Compound & Space group & Method & Result & experimental value \\
\hline
rhombohedral ZnK4Te3O12 & R-3m & DFT-HSE06 & theoretical bandgap 2.85 eV & - \\
tetragonal lithium copper iron oxide Li2CuFeO4 & I-4m2 & DFT-r2SCAN & E_f -1.58 eV atom⁻¹ & - \\
LiBO2 & P21/c & PBEsol, quasi-harmonic to first order & mean linear thermal expansivity at 300 K calculated with the PBEsol functional 17.5 ppm/K; thermodynamic Gruneisen parameter γ_th from PBEsol at T = 300 K 0.59; PBEsol thermal pressure coefficient at 300 K 1.54 MPa/K & - \\
trigonal barium nickel oxide BaNi3O6 & P-31m & r2SCAN+U & E_f -1.40 eV atom⁻¹ & - \\
trigonal magnesium beryllium nitride MgBe2N2 & P-3m1 & r2SCAN+rVV10 & V/N 7.5 Å3/atom & volume 7.70 Å³/atom (diffraction) \\
orthorhombic cerium chromium nitride Ce2CrN3 & Immm & DFT-PBE & V/N 13.6 Å3/atom & - \\
tetragonal potassium palladium iodide K2PdI6 & I4/m & r2SCAN+rVV10 & E_f -0.85 eV atom⁻¹ & - \\
BaMnFe2O6 & C2/m & DFT-PBE & theoretical minimum direct band gap 0.61 eV & - \\
monoclinic zirconium iodide ZrI3 & C2/c & r2SCAN+D4 & V/N 38.6 Å3/atom & ZrI3 (P63/mcm): volume 37.78 Å³/atom (diffraction) \\
pyrochlore V2Lu2O7 & Fd-3m & PBE0 & theoretical bandgap 2.84 eV & - \\
cubic lutetium manganese oxide Lu2MnO4 & Fd-3m & r2SCAN+U & largest atomic magnetic moment 4.19 μ_B; saturation magnetic polarisation J_s 0.00 T; energy of the lowest non-ferromagnetic order relative to the ferromagnetic state -3 meV per magnetic atom & - \\
orthorhombic calcium chromium phosphide CaCrP & Pnma & DFT-r2SCAN & V/N 19.1 Å3/atom & - \\